DFT results

Ca3Cu2O5 in Immm | r2SCAN+U | V/N 12.1 Å^3/atom
ZnMn3O7 in P6_3, No. 173 | r2SCAN | formation energy per atom -1.92 eV atom⁻¹
π-SnSe in P213, temperature: 300 | Boltzmann equation in r2SCAN | κl,avg at T = 300 K (r²SCAN) 0.62 W/m-K | κ_lat along the lowest-conductivity axis (T = 300 K, BTE, r²SCAN) 0.62 W/m-K | ratio of maximum to minimum directional lattice thermal conductivity at 300 K from the Boltzmann transport equation with the r2SCAN functional 1.00 | r2SCAN BTE mode-averaged phonon linewidth normalized by frequency at 300 K 1.78 % | fractional contribution of intermode tunnelling to κph at T = 300 K from the phonon Boltzmann equation in r2SCAN 23.68 %; vs experiment: SnSe (orthorhombic distorted rock salt, Pnma): thermal conductivity = 0.02 W/(cm K) (300 K)
BaSr7Ga4Nb4O24 in P-4, No. 81 | PBE0 (remark: without LO-TO splitting) | top zone-centre optical mode 850 cm-1
Mo3ReC4 in P-6m2 | r2SCAN | modulus of rigidity (G) 282 GPa | elastic modulus (E) 679 GPa
Mg3Al13O2 in P-3m1 | r2SCAN | magnetic moment 0.00 Bohr magnetons per atom
Bi2Se3 in C2/m | HSE06+D3 | calculated smallest valence-to-conduction band separation at the same k-point 0.88 eV | D_calc 7.53 g/cm³ | energy above the lowest-energy combination of other phases 60 meV per atom; vs experiment: Bi2Se3 (R-3m): density = 7.27 g/cm³ (solid at its melting point); Bi2Se3 (quintuple-layer structure, R-3m): band gap = 0.3 eV (ARPES)
GeSiC2 in Pmc2_1, No. 26 | r2SCAN | magnetic moment 0.00 Bohr magnetons per atom
CuScTe2 in P-3m1, No. 164, non-spin-polarized | r2SCAN+rVV10 | V/N 23.4 Å^3/atom
KCuTe4 in P2_12_12_1, No. 19 | r2SCAN | modulus of rigidity (G) 8 GPa | elastic modulus (E) 21 GPa
NbTcSi in P-62m, No. 189 | r2SCAN, harmonic | r2SCAN wavenumber of the lowest Γ-point optical phonon (negative when imaginary) 111 cm-1 | max. phonon frequency at q = 0 (r2SCAN, without NAC) 446 cm-1 | lowest r2SCAN vibrational frequency among modes that double the unit cell (negative for an imaginary mode) 84 cm-1 | largest-magnitude imaginary frequency in the r2SCAN phonon spectrum (shown as negative, 0 if none) 0 cm-1 | highest lattice vibrational frequency from the r2SCAN meta-GGA 482 cm-1 | avg. phonon freq. (DFT, r2SCAN) 241 cm-1
K4Cu3Zn4Ge3As13 in R3, No. 146 | r2SCAN | magnetic moment 0.00 Bohr magnetons per atom
RbTlEr4Ta2W4O24 in P21 | PBE0, of the electrons alone, at long wavelengths | optical birefringence 0.014 | refractive index 1.632
CdGaAsS in Pmm2, No. 25 | HSE06 | formation energy per atom -0.59 eV atom⁻¹
La2MgO4 in Cmce, No. 64 | r2SCAN | modulus of rigidity (G) 78 GPa | elastic modulus (E) 195 GPa
Li4CuNb5O10 in P-6m2, No. 187 | r2SCAN+U | D_calc 5.97 g/cm³ | energy above the lowest-energy combination of other phases 38 meV per atom
Fe2Co7Al2B8 in Imm2, No. 44 | r2SCAN | V/N 8.5 Å^3/atom
GeSbSe in Pnna, No. 52 | r2SCAN+D4 | formation energy per atom -0.15 eV atom⁻¹
zinc aluminum telluride (ZnAl2Te4) in P-42c, No. 112 | HSE06 with independent particles, at long wavelengths | long-wavelength birefringence in the independent-particle approximation with HSE06 bands 0.004 | HSE06 independent-particle refractive index in the long-wavelength limit 2.63
ErCoGe in P-62m, No. 189 | r2SCAN | V/N 17.6 Å^3/atom
Ta2VRe2(010) surface in Cmcm, No. 63 | r2SCAN | electron work function 4.01 eV
Zr2TiCl6 in P6_3/m, No. 176, temperature: 300, grain: 20, mass of: Ti, mass: 91.2 | Boltzmann equation in r2SCAN+U+rVV10, with Ti's mass set to 91.2 (remark: without scattering by spins) | Tr(κph)/3 at T = 300 K from the phonon Boltzmann equation at the r2SCAN+U level, with one atomic species assigned a different mass 11.05 W/m-K | isotopically pure κ_lat at 300 K (orientational average, phonon BTE, r²SCAN+U, mass substitution on one element) 11.52 W/m-K | κl,avg (grain size 20 nm, T = 300 K, BTE/r2SCAN+U, mass of one species changed) 3.44 W/m-K
Tl3PbZrSe4I in P4_1, No. 76 | HSE06 | calculated smallest valence-to-conduction band separation at the same k-point 1.91 eV | calculated electronic band gap Eg with SOC included 1.42 eV
Al4Rh2O9 in P6_322, No. 182 | Boltzmann equation in r2SCAN | fractional contribution of intermode tunnelling to κph at T = 300 K from the phonon Boltzmann equation in r2SCAN 3.02 % | ratio of maximum to minimum directional lattice thermal conductivity at 300 K from the Boltzmann transport equation with the r2SCAN functional 1.42 | κ_lat along the lowest-conductivity axis (T = 300 K, BTE, r²SCAN) 23.44 W/m-K | r2SCAN BTE mode-averaged phonon linewidth normalized by frequency at 300 K 0.86 % | κl,avg at T = 300 K (r²SCAN) 30.1 W/m-K
NaCoGe2O6 in C2/m, No. 12, temperature: 300 | r2SCAN | maximum directional lattice thermal conductivity at 300 K from the Boltzmann transport equation with r2SCAN 13.78 W/m-K | direction-averaged phonon thermal conductivity of the isotopically pure crystal at 300 K from the Boltzmann transport equation with r2SCAN 8.96 W/m-K | four-phonon scattering rate of heat-carrying phonons normalized to their total rate at 300 K (Boltzmann equation, r2SCAN functional) 20.1 % | r2SCAN BTE mean free path Λ50 at 50% thermal conductivity accumulation at 300 K 13.0 nm | a-axis lattice thermal conductivity at 300 K (r2SCAN, phonon BTE) 13.78 W/m-K | lattice contribution to the thermal conductivity along b at 300 K (Boltzmann transport, r2SCAN meta-GGA) 11.17 W/m-K
Be3AlPSe3 in R3m, (11-23) surface | r2SCAN (remark: may be polar) | surface formation energy 0.89 J m-2
PdPt4S5(122) surface in P4_2/m, No. 84 | r2SCAN (remark: may be polar) | surface formation energy 1.12 J m-2
Te7Se2 in P2/c | r2SCAN | bulk modulus B0 11 GPa
cobalt(III) oxide (Co2O3) in Pbcn, No. 60 | r2SCAN | magnetic moment 0.00 Bohr magnetons per atom
W2Si3As3SeS3 in P-6, No. 174, temperature: 300 | r2SCAN+D4 | direction-averaged phonon thermal conductivity of the isotopically pure crystal at 300 K from the Boltzmann transport equation with r2SCAN 58.84 W/m-K | four-phonon scattering rate of heat-carrying phonons normalized to their total rate at 300 K (Boltzmann equation, r2SCAN functional) 6.7 % | r2SCAN BTE mean free path Λ50 at 50% thermal conductivity accumulation at 300 K 251.5 nm
Cu3Ta2O8 in P-1, No. 2 | r2SCAN | V/N 11.5 Å^3/atom
CuNb3O8 in P-1 | PBEsol | D_calc 4.77 g/cm³ | energy above the lowest-energy combination of other phases 17 meV per atom